| crystal | space group | case | functional | remark | result | observed |
|---|---|---|---|---|---|---|
| La2Ir2Al2Ga | C2/m | - | PBEsol | - | longitudinal sound speed in the polycrystalline material 4.263 km/s; transverse sound velocity v_t of the polycrystalline aggregate 2.228 km/s; Debye characteristic temperature from elastic data 272.4 K | - |
| Au2In3 | P6_3/mmc, hexagonal | - | PBEsol | without LO-TO splitting | highest-frequency Γ mode without LO–TO splitting 143 cm^-1 | - |
| ordered RuGe0.5Si0.5 | Fm-3m, cubic | - | PBEsol | - | mean atomic volume 12.9 Å³ per atom | - |
| ordered Hf0.5Ti0.5Zn | P4/mmm, tetragonal | substitutional Sc on the Ti site, 1/8 substitution | r2SCAN+SOC | doubtful: it includes the strain energy of another functional's geometry | substitution energy -0.14 eV | - |
| MgTa2O6 | P4_2/mnm, tetragonal | substitutional Co on the Mg site, 1/4 substitution | r2SCAN | - | M_tot per cell 3 μ_B; largest on-site spin moment 2.639 μ_B | - |
| Mg2ScPd3 | P4/mmm, tetragonal | neutral Mg vacancy, 48-atom host supercell | MS-PBEl | - | density of electronic states g(E) within roughly 0.4 eV on either side of the Fermi level 0.428 states/eV per atom | - |
| (11-20)-oriented Ru5Ni3 surface | P3m1, trigonal | 5.3 Å thick | r2SCAN | doubtful | workfunction 4.43 eV | - |
| Ti6O | Cmmm | (010) surface, 12.2 Å film | WC | - | workfunction 2.88 eV | - |
| LaYP2 | R-3m | - | r2SCAN | - | density of electronic states g(E) within roughly 0.4 eV on either side of the Fermi level 0.083 states/eV per atom | - |
| ScHf6N8 | Fm-3m, cubic | neutral B in an interstitial position, 60-atom host supercell | WC | doubtful | density of electronic states g(E) within roughly 0.4 eV on either side of the Fermi level 0.180 states/eV per atom | - |
| Na4MgSi2Se6 | C2 | neutral Se vacancy (site 1 of 3), 26-atom cell | HSE06 | - | calculated maximum gap around the Fermi energy 2.664 eV; calculated gap between the highest occupied and lowest unoccupied levels 2.664 eV | undoped Na4MgSi2Se6 (C2): band gap 2.85 eV (UV-vis-NIR diffuse reflectance) |
| Rh2NiGa3 | P4/mmm, tetragonal | substitutional Sn on the Ga site (14-fold site), 1/12 substitution | OFR2 | - | density of electronic states g(E) within roughly 0.4 eV on either side of the Fermi level 0.461 states/eV per atom | - |
| (100)-oriented Ti5Sb surface | Cmmm, orthorhombic | 12.0 Å thick | r2SCAN+SOC | doubtful: it includes the strain energy of another functional's geometry | γ_surf 1.70 J m⁻² | - |
| NiAu2In | I4/mmm | (100) surface, 8.1 Å film | HISS | doubtful | density of electronic states g(E) within roughly 0.2 eV on either side of the Fermi level 0.361 states/eV per atom | - |
| La6NiSn2 | Fm-3m | - | PBEsol | - | wavenumber of the lowest-lying optical phonon at the Brillouin zone centre (negative if imaginary) 47.93 cm^-1 | - |
| NiAl5 | I4/mcm, tetragonal | neutral Al on the Ni site, 48-atom host supercell | vdW-DF-cx | - | density of electronic states g(E) within roughly 0.4 eV on either side of the Fermi level 0.298 states/eV per atom | - |
| ZrTiCu | - | (110) film, about 9 Å thick | HISS | - | calculated VBM–CBM gap 0.00 eV | - |
| Ni4Au2Si7 | C2/m | (001) surface, 22.4 Å film | r2SCAN | - | calculated VBM–CBM gap 0.00 eV | - |
| Mg9Si5 | P63/m | Au substituting for Mg (4-fold site), 1 in 18 | HSE06 | - | density of electronic states g(E) within roughly 0.4 eV on either side of the Fermi level 0.189 states/eV per atom | - |
| Ti2TaW2Mo4 | C2/m | (001) surface, 13.4 Å film | r2SCAN+SOC | - | density of electronic states g(E) within roughly 0.2 eV on either side of the Fermi level 0.864 states/eV per atom | - |
| PuAs | Fm-3m | - | r2SCAN+SOC | - | net magnetization 2.40 μB per atom | saturation moment per atom 0.335 μB |
| (100)-oriented Mg3Ge2 surface | P4_32_12, tetragonal | 8.0 Å thick | TM | - | workfunction 3.81 eV | - |
| ordered In0.5GaAl0.5O3 | R-3, rhombohedral | - | SevenNet-l3i5 (machine-learned potential) | - | wavenumber of the lowest-lying optical phonon at the Brillouin zone centre (negative if imaginary) 109.6 cm^-1 | - |
| YRuZn2 | I4/mmm | (100) surface, 8.0 Å film | PBEsol | - | γ_surf 1.47 J m⁻² | - |
| Ca2Cu4ZnGe3 | P-4m2 | neutral Cu vacancy (site 2 of 3), 30-atom cell, from the pure elements | r2SCAN | doubtful: it includes the strain energy of another functional's geometry | ΔE_f 0.94 eV | - |
| (11-20)-oriented VB3 surface | R-3m, rhombohedral | 7.3 Å thick | LDA | doubtful: it includes the strain energy of another functional's geometry | γ_surf 3.92 J m⁻² | - |
| UNi4Zn | F-43m, cubic | substitutional Al on the Ni site, 1/16 substitution | LDA | - | density of electronic states g(E) within roughly 0.4 eV on either side of the Fermi level 1.379 states/eV per atom | - |
| Au2InSn | Pmmn, orthorhombic | - | HSEsol | - | density of electronic states g(E) within roughly 0.2 eV on either side of the Fermi level 0.288 states/eV per atom | - |
| Sc4Pt2PdAg | R-3m | neutral Sc-on-Pt antisite, 32-atom cell | PBEsol | - | density of electronic states g(E) within roughly 0.4 eV on either side of the Fermi level 0.853 states/eV per atom | - |
| PbGe4O9 | P-6c2, hexagonal | - | r2SCAN | - | heat of formation -1.74 eV/atom | - |
| ScPt5Zn4 | P4/mmm, tetragonal | - | PBEsol | without LO-TO splitting | highest-frequency Γ mode without LO–TO splitting 273 cm^-1 | - |
| ordered Al0.125In0.875 | P-6m2, hexagonal | - | HSE06 | - | calculated VBM–CBM gap 0.00 eV | - |